B5AlN4P2 (space group R3), +1% (0001) biaxial strain, out-of-plane dimension fixed by HSE06 hybrid DFT → computed smallest direct gap 3.518 eV, hole mass (harmonic mean over directions) 0.808 m_e, energy relative to the unstrained cell 3.750 meV/atom, mean in-plane stress, positive in tension 6.911 GPa
Ba2PdS (space group R-3m), same cell size and shape as Ba2PdSe by M05 → computed smallest direct gap 1.783 eV
Sr4GeSeBr2 (space group P2/m), on the lattice of Sr4GeSeI2 by PBE0 → computed smallest direct gap 1.040 eV, median energy of the optical transitions 4.691 eV
Sr2Pb2Mg2P2BiSb (space group Cm), on the lattice of Sr2Ca2Mg2P2BiSb by GGA-PBEsol → computed smallest direct gap 0.599 eV
La2Al3LuO9 (space group P3m1) by r2SCAN meta-GGA → computed smallest direct gap 3.438 eV
C4H4BI3N2 (space group P-1) by HSE06+D3(BJ) → computed smallest direct gap 2.545 eV
hemusite (Cu6SnMoS8), under an applied pressure of 4 GPa by HSE06 hybrid DFT → computed smallest direct gap 1.946 eV, hole mass (harmonic mean over directions) 0.559 m_e
Pb3STeSe (space group C2/m), -2.4% equibiaxial strain in (100) by r²SCANh → computed smallest direct gap 1.061 eV, energy relative to the unstrained cell 7.507 meV/atom, mean in-plane stress, positive in tension -1.694 GPa
V2O5 (space group Pbam), strained +1.5% in shear between [010] and [001] by HSE06 hybrid DFT → computed smallest direct gap 2.563 eV; vs observed: unstrained V2O5 (Pmmn): smallest direct gap = 2.3 eV (powder, diffuse reflectance)
Na3TeF (space group Pm-3m), +1% equibiaxial strain in (001) by PBEsol+D3(BJ) → computed smallest direct gap 2.622 eV
CdSiAsP (space group I2_12_12_1) by revM06 → computed smallest direct gap 3.065 eV
cubic double perovskite Pb2ScNbO6 by DD-RSH-CAM → computed smallest direct gap 4.662 eV; vs observed: Pb2ScNbO6 (alloy, Pm-3m): band gap = 3.2 eV (optical absorption edge)